According to PBEsol, KInS2 in No. 166 has a volume of 23.5 Å³/atom. When KInS2 (C2/c) is measured, the volume is 27.91 Å³/atom (diffraction).